{"compound": "cubic FeAl", "space_group": "#221", "system": "biaxial ε∥ = +1.6%, (111) plane", "method": "rev-vdW-DF2", "V/N [Å^3/atom]": 12.0, "expt.": "unstrained FeAl (Pm-3m): volume 12.32 Å³/atom (diffraction)"}
{"compound": "orthorhombic MnCoNi2", "space_group": "#47", "system": "biaxial ε∥ = +0.75%, (001) plane", "method": "MEAM (force field)", "V/N [Å^3/atom]": 11.4}
{"compound": "monoclinic Mg2HfZrN4", "space_group": "#10", "system": "biaxial ε∥ = +1%, (001) plane", "method": "HSE06", "V/N [Å^3/atom]": 11.5}
{"compound": "tetragonal Hf2Ge", "space_group": "#140", "system": "+1% uniaxial strain parallel to [001]", "method": "HSE06", "V/N [Å^3/atom]": 19.4}
{"compound": "Xe", "space_group": "P63/mmc", "method": "r2SCAN+D3(BJ)-ATM+SOC", "V/N [Å^3/atom]": 61.6}
{"compound": "tetragonal Pb2SeS", "space_group": "#123", "method": "r²SCAN", "V/N [Å^3/atom]": 28.1}
{"compound": "rhombohedral SbNiF6", "space_group": "#148", "method": "r²SCAN", "V/N [Å^3/atom]": 13.8}
{"compound": "monoclinic Cs3PSeS2", "space_group": "#8", "system": "Cm-ordered, unlike-pair fraction 33%", "method": "HSE06", "V/N [Å^3/atom]": 37.0}
{"compound": "NiAs-type ScTe", "system": "-0.8% uniaxial strain parallel to [11-20]", "method": "MS1", "V/N [Å^3/atom]": 25.7}
{"compound": "orthorhombic PbMgSe2", "space_group": "#26", "method": "PBEsol", "V/N [Å^3/atom]": 30.2}
{"compound": "Ruddlesden–Popper Sr3Ti2O7", "space_group": "#139", "system": "biaxial ε∥ = -0.75%, (100) plane", "method": "HSE06", "V/N [Å^3/atom]": 12.7, "expt.": "unstrained Sr3Ti2O7 (I4/mmm): volume 12.92 Å³/atom (diffraction)"}
{"compound": "FeCu2Al4", "space_group": "R-3m", "method": "MACE-MPA-0 (machine-learned potential)", "V/N [Å^3/atom]": 13.7}
{"compound": "tetragonal Cs3MnCl5", "space_group": "#140", "method": "r2SCAN+rVV10", "V/N [Å^3/atom]": 33.6}
{"compound": "orthorhombic PtAg3Cu4", "space_group": "#25", "system": "biaxial ε∥ = +1.5%, (100) plane", "method": "EAM (force field)", "V/N [Å^3/atom]": 14.4}
{"compound": "tetragonal La3Ni2N6", "space_group": "#139", "method": "HSE06", "remark": "not the ground state; doubtful", "V/N [Å^3/atom]": 14.0}
{"compound": "trigonal Fe2Ni3Ge", "space_group": "#164", "system": "under 4.5 GPa pressure", "method": "PBEsol", "V/N [Å^3/atom]": 11.0}
{"compound": "orthorhombic Zr3NiO", "space_group": "#63", "method": "MACE-MPA-0 (machine-learned potential)", "V/N [Å^3/atom]": 16.5}
{"compound": "hexagonal Ga2TeSe", "space_group": "#186", "system": "biaxial ε∥ = -0.8%, (0001) plane", "method": "rev-vdW-DF2", "V/N [Å^3/atom]": 27.6}
{"compound": "monoclinic Pb4SSe2Te", "space_group": "#12", "system": "biaxial ε∥ = -0.75%, (001) plane", "method": "GFN1-xTB (tight binding)", "V/N [Å^3/atom]": 25.9}
{"compound": "orthorhombic Co3Pt2PdNi6", "space_group": "#25", "method": "PBEsol", "V/N [Å^3/atom]": 11.6}
{"compound": "monoclinic BiI2", "space_group": "#12", "method": "PBEsol+D3(BJ)", "V/N [Å^3/atom]": 36.8}
{"compound": "orthorhombic NbCoNiCu", "space_group": "#47", "method": "r²SCAN", "V/N [Å^3/atom]": 12.3}
{"compound": "monoclinic MgIn2SeSTe2", "space_group": "#7", "method": "MACE-MPA-0+D3(BJ) (machine-learned potential)", "V/N [Å^3/atom]": 30.7}
{"compound": "orthorhombic TaMo6Cr", "space_group": "#65", "method": "SevenNet-0 (machine-learned potential)", "V/N [Å^3/atom]": 15.8}
{"compound": "orthorhombic In3B5N6As2", "space_group": "#25", "method": "rev-vdW-DF2", "V/N [Å^3/atom]": 16.4}
{"compound": "Ti4PtNiAl6", "space_group": "Imm2", "method": "r2SCAN+rVV10", "V/N [Å^3/atom]": 15.0}
{"compound": "Pt10AlGaAs2", "space_group": "I4/mmm", "method": "r²SCAN", "V/N [Å^3/atom]": 15.7}
{"compound": "rhombohedral Ag3TiF7", "space_group": "#160", "method": "PBEsol", "V/N [Å^3/atom]": 13.0}
{"compound": "BaWAs3", "space_group": "C2/m", "method": "PET-OMat-S (machine-learned potential)", "V/N [Å^3/atom]": 29.5}
{"compound": "hexagonal Fe3Sn", "space_group": "#194", "system": "+0.5% uniaxial strain parallel to [1-100]", "method": "PET-OMat-S (machine-learned potential)", "V/N [Å^3/atom]": 13.9, "expt.": "unstrained Fe3Sn (P63/mmc): volume 13.98 Å³/atom (diffraction)"}
{"compound": "orthorhombic Hf4IrZn3", "space_group": "#47", "method": "PET-MAD-S 1.6 (machine-learned potential)", "V/N [Å^3/atom]": 17.5}
{"compound": "tetragonal CuAsN2", "space_group": "#122", "method": "HSE06", "V/N [Å^3/atom]": 11.1}